DFT results

Task: estimate the HSE06 result for Gd2W2O7 (space group I41/a).
Answer: computed least direct gap 1.18 eV

Q: What does r2SCAN give for AlZr4N2S (space group P-6m2)?
A: The shear modulus is 96.3 GPa, the Young's modulus is 241 GPa, the Poisson ratio is 0.25, the density is 5.98 g/cm³, the hydrostatic bulk modulus is 162 GPa and the universal anisotropy index is 0.21.

Q: What does r2SCAN give for NbTi₂Sc₃N₆ (space group C2/m, No. 12)?
A: The unscreened plasma energy of free electrons is 5.26 eV, the least unscreened plasma energy over polarisations is 4.96 eV, the lowest plasmon is 13.76 eV, the plasmonic quality −ε1/ε2 at 633 nm is 1.2, the sunlight absorbed by an opaque piece is 39 % and the daylight through a 10 nm film is 68 %.

Q: What does r2SCAN give for Pt₂ZrY (space group Amm2, No. 38)?
A: The bulk modulus is 140 GPa.

Task: estimate the r2SCAN result for Ir₂Rh₄Sc₂C (space group I4/mmm, No. 139).
Answer: formation energy -0.69 eV/atom

Task: estimate the r2SCAN result for Li3Y3TiS8 (space group R-3m).
Answer: distance to the next valence band 0.02 eV

Q: What does r2SCAN+rVV10 give for C₁₄H₁₆NiO₂P₂Se₄ (space group P-1, No. 2)?
A: The volume is 11.7 Å³/atom.
Measurements on it find a volume of 12.31 Å³/atom (125 K, diffraction).

Q: What does r2SCAN give for CaCu5-type Cu₅Gd?
A: The shear modulus is 45.1 GPa, the Young's modulus is 120 GPa, the Poisson ratio is 0.33, the density is 8.95 g/cm³, the hydrostatic bulk modulus is 121 GPa and the universal anisotropy index is 0.04.